Simulation summary

cubic antiperovskite Mg3SbN, carriers: holes by a model fitted to full electron-phonon transport (PBEsol, on bands fitted to HSE06's, with spin-orbit coupling) -> highest direction-averaged hole power factor (PF), modeled by a fit to full matrix elements 13 μW/(cm K²)
LiTa3O8 (C2/c) by r2SCANh -> atomic volume 11 Å^3/atom; vs experimental value: volume = 11.41 Å³/atom (diffraction)
rhombohedral BaTiO3 by HSE06, on the structure from r2SCAN, of the electrons alone, at long wavelengths -> index of refraction calculated with HSE06 2.203, birefringence at the HSE06 level 0.101; vs experimental value: BaTiO3 (P4mm): refractive index = 2.365 (at 546 nm), size of the birefringence = 0.097 (single crystal, at 450 nm)
V3W (Fm-3m) by r²SCAN -> enthalpy of formation 0.0 eV/atom